DFT results

tetragonal GaSiV₄ in P4/mmm, no. 123 was studied in DFT (LDA), where its DOS near E_F (about ±0.2 eV) equals 0.757 states/eV per atom.
Within DFT-HSE06, trigonal MgSe₃Sr₂ in P3̄m1, no. 164 (lattice fixed to that of Sr₂MgS₃) is found to have a computed lowest direct bandgap of 3.679 eV, a polycrystalline shear modulus in the Voigt-Reuss-Hill approximation of 38.63 GPa, an E_Hill of 100.2 GPa, an elastic stiffness constant C11 of 125.2 GPa, an elastic stiffness constant C12 of 54.32 GPa and an elastic stiffness constant C13 of 64.82 GPa.
Within r²SCAN+rVV10, orthorhombic ordered Ga₀.₅Al₀.₅P₀.₆₂₅As₀.₃₇₅ in Pmm2, no. 25 is found to have a computed lowest direct bandgap of 1.751 eV.
Within DFT-PBEsol, hexagonal Ge₂RuSn₃Y₃ in P6̄2m, no. 189 is found to have a DOS near E_F (about ±0.2 eV) of 0.539 states/eV per atom, an elastic stiffness constant C11 of 90.46 GPa, an elastic stiffness constant C12 of 104.7 GPa, an elastic stiffness constant C13 of 57.41 GPa, an elastic stiffness constant C33 of 158.9 GPa and an elastic stiffness constant C44 of 39.59 GPa.
tetragonal CoFeGeV in P4mm, no. 99 was studied in DFT-r2SCAN, where its aggregate compressional wave velocity V_P equals 5.583 km/s, its shear sound speed (polycrystalline) equals 3.065 km/s and its Debye temperature derived from elastic moduli equals 444.1 K.
Within DFT-r2SCAN, monoclinic AuBr₂ClCs₂Rb₂ in P2/m, no. 10 is found to have a heat of formation of -1.66 eV atom⁻¹.
tetragonal Fe₅Mn₂Ti in I4/mmm, no. 139 (pressure: 5 GPa) was studied in DFT-PBEsol (remark: doubtful), where its volumetric strain equals -2.508 %.
orthorhombic Ge₂S₃ in Pnma, no. 62 was studied in r²SCAN+rVV10, where its cell volume per atom equals 20.6 Å3/atom.
D1a Ni₄W was studied in DFT-PBEsol, where its cell volume per atom equals 11.3 Å3/atom. In the lab, it shows a volume of 11.67 Å³/atom (diffraction).
Within DFT-PBEsol, rhombohedral ordered Cd₀.₆Hg₀.₄Se₀.₈Te₀.₂ in R3m, no. 160 is found to have a cell volume per atom of 29.5 Å3/atom.
tetragonal germanium(IV) selenide in P4₁2₁2, no. 92 was studied in r²SCAN-L, where its m_e* equals 0.60 m_e.
Within DFT-PBEsol, Pt5Rh3 in R-3m is found to have a heat of formation of 0.00 eV atom⁻¹.